Calculated properties

Calculations on the Ag1 K1 Sn3 (1 1 6) surface (space group I4mm) with DFT-r2SCAN yield a surface energy γ of 0.5 J/m².
Calculations on Sc2SiTe (space group P63/mmc) (temperature: 300, grain: 20) with Boltzmann equation in the hybrid HSE06 yield an average phonon broadening relative to mode frequency at 300 K from the BTE with the HSE06 hybrid functional of 0.75 % and an off-diagonal share of the lattice thermal conductivity at 300 K in an HSE06 BTE calculation of 1.16 %.
Calculations on Ag2 Hg1 O4 Si1 (space group Fmm2) with DFT-HSE06 yield a calculated minimum vertical gap between the valence and conduction bands of 1.55 eV and a calculated band gap with SOC of 1.10 eV.
With DFT-r2SCAN, we obtain for Ge3 Sc5 (space group P6₃/mcm) a resistivity ρ at 300 K of 86 uOhm cm.
With a photodiode's simulation (drift-diffusion from r2SCAN and HSE06, with an input set by hand), we obtain for Ca2 Cd1 Sb2 (space group Pnma) (wavelength: 430, thickness: 400, diameter: 20, bias: 0.8, gap: HSE06, bands: semilocal, shift: 0.38) (remark: with an input set by hand) a photodiode 3 dB bandwidth of 15.01 GHz, a quantum efficiency η at λ = 430 nm of 100 %, a bandwidth-efficiency product (BEP) of 15.01 GHz and a saturation current density J_sat of 2760.3 A/cm².
With DFT-HSE06, we obtain for ZnMnCr4S8 (space group F-43m) a calculated minimum vertical gap between the valence and conduction bands of 1.85 eV.
Calculations on Ba1 Ga2 Rh2 (space group Fddd) with DFT-r2SCAN yield a volumetric mass density of 7.44 g/cm3, a decomposition energy ΔE_d (compound minus competing phases) of -61 meV/atom, an E_coh of 4.47 eV per atom and a DOS at the Fermi level of 0.06 per eV per atom.
With r2SCAN+rVV10, we obtain for the Cs1 La1 Te2 (101̄4) surface (space group R3̄m) a surface energy γ of 0.3 J/m².
Experiment gives BiB3O6 (C2) an electronic permittivity of 2.9 (monoclinic, single crystal, along b, 300 K, polarized IR reflectivity). With DFT-HSE06, we obtain for α-BiBO (space group C2) an ε_∞ of 3.08, a min. optical phonon freq. (Γ point) of 123 1/cm and a wavenumber of the highest vibrational mode at the Brillouin zone center with TO–LO splitting of 1553 1/cm.
With DFT-r2SCAN, we obtain for Cu2 Mn1 Te4 Zn1 (space group I4̄2m) a maximum on-site magnetic moment of 4.08 μ_B, a spontaneous magnetization of 0.17 T, a spin polarization ratio at the Fermi energy (absolute value) of 29 % and an energy advantage of parallel spin alignment over the best alternative arrangement of 28 meV per magnetic atom.
Calculations on Cr2 O11 Ta2 (space group R3̄m) with DFT-HSE06 yield a calculated energy gap of 3.1 eV.
Calculations on the (11-20) surface of SiP2O7 (space group P63/m) with DFT-r2SCAN yield a surface energy γ of 1.0 J/m².
With r2SCAN+rVV10, we obtain for Ag1 Hg1 Sb1 Se2 (space group P2₁/m) an atomic volume of 28 Å³/atom.
With r2SCAN+rVV10, we obtain for GaAlSb2 (space group P-4m2) a volumetric mass density of 4.90 g/cm3, a decomposition energy ΔE_d (compound minus competing phases) of 4 meV/atom and an E_coh of 3.31 eV per atom.
With r2SCAN, with independent particles, we obtain for TiCrIr2B2 (space group P-62m) (gap: HSE06) a thickness for OD 3 at 193 nm of 48 nm, a film refractive index at 193 nm of 1.55 and an extinction coefficient k of the film at 193 nm of 2.25.
Calculations on Fe1 V1 (space group Fd3̄m) with DFT-PBEsol yield a phonon-limited electrical resistivity at 300 K in the lowest-resistivity direction of 16.89 uOhm cm, an average transport spin polarization P (phonon scattering only) of -37 %, an abs(mean current spin polarization), e–ph scattering only of 37 % and a maximum spin polarization of the phonon-limited current over all directions of 37 %.
With DFT-r2SCAN, we obtain for FeGeSi30 (space group P1) a formation enthalpy of 0.1 eV per atom.
With DFT-r2SCAN, we obtain for NaCaBiF6 (space group P3) an elastic shear modulus of 41 GPa and an elastic modulus (E) of 105 GPa.
Calculations on magnesium metaborate (space group Pbcn) with DFT-r2SCAN yield a volumetric mass density of 2.69 g/cm3, a decomposition energy ΔE_d (compound minus competing phases) of 69 meV/atom and an E_coh of 6.33 eV per atom.
Calculations on Ag2 Al1 B1 Se4 (space group I4̄) with an optimally tuned hybrid with spin-orbit coupling yield a calculated energy gap of 2.9 eV.
With DFT-r2SCAN, we obtain for the C2 Nb2 V1 (1 1 1̄) surface (space group C2/c) a surface energy γ of 2.4 J/m².
Calculations on the Bi1 O5 Pb1 V1 (0 0 1) surface (space group C2/m) with DFT-r2SCAN yield a surface energy γ of 0.5 J/m².
With DFT-r2SCAN, we obtain for Al1 Ga1 S4 Zn1 (space group I4̄) a net magnetic moment μ of 0.0 μ_B/atom.
Calculations on Ge2 Rh1 Y1 (space group Cmcm) with DFT-r2SCAN yield a width of the photon-energy range with indefinite permittivity of 0.00 eV, a chroma C* of 8, a CIELAB lightness of 75, a CIELAB red–green component of 1, a b* of 8 and a minimum plasma energy over polarizations of 3.09 eV.
With DFT-r2SCAN, we obtain for Zr2ZnN (space group P63/mmc) a bulk modulus K of 137 GPa.
Calculations on the Co1 Nb1 O4 (1 1 0) surface (space group C2/m) (spin-restricted) with r2SCAN+U yield a surface energy γ of 1.1 J/m².
Calculations on N4 Zn1 Zr6 (space group Cmcm) with r2SCAN with the coupling to phonons yield an electronic heat capacity coefficient γ_el (r2SCAN functional) of 12.23 mJ/(mol K²).
Calculations on chalcopyrite copper aluminum sulfide with r2SCAN, quasi-harmonic to first order yield a direction-averaged linear expansion coefficient α_L(300 K) computed with the r2SCAN functional of 8.3 ppm/K, a r²SCAN mean coefficient of linear thermal expansion (CLTE) between 300 and 1000 K of 9.4 ppm/K, a thermodynamic Gruneisen parameter γ_th at T = 300 K from the r2SCAN meta-GGA of 1.106 and a r2SCAN thermal pressure coefficient at 300 K of 2.15 MPa/K.
Calculations on IrAsS (space group Pca21) with DFT-r2SCAN yield a net magnetic moment μ of 0.0 μ_B/atom.
Calculations on the scandium digermanide (1 1 1) surface (space group Cmcm) with DFT (LDA) yield a surface energy γ of 1.2 J/m².
With r2SCAN+U, we obtain for Fe7 O16 Si4 (space group P2₁/c) a bulk modulus K of 137 GPa.
Calculations on Sb2 Se2 Te1 (space group R3m) with HSE06+D3 yield a calculated minimum vertical gap between the valence and conduction bands of 0.47 eV, a calculated band gap with SOC of 0.00 eV, a volumetric mass density of 6.53 g/cm3 and a decomposition energy ΔE_d (compound minus competing phases) of 7 meV/atom.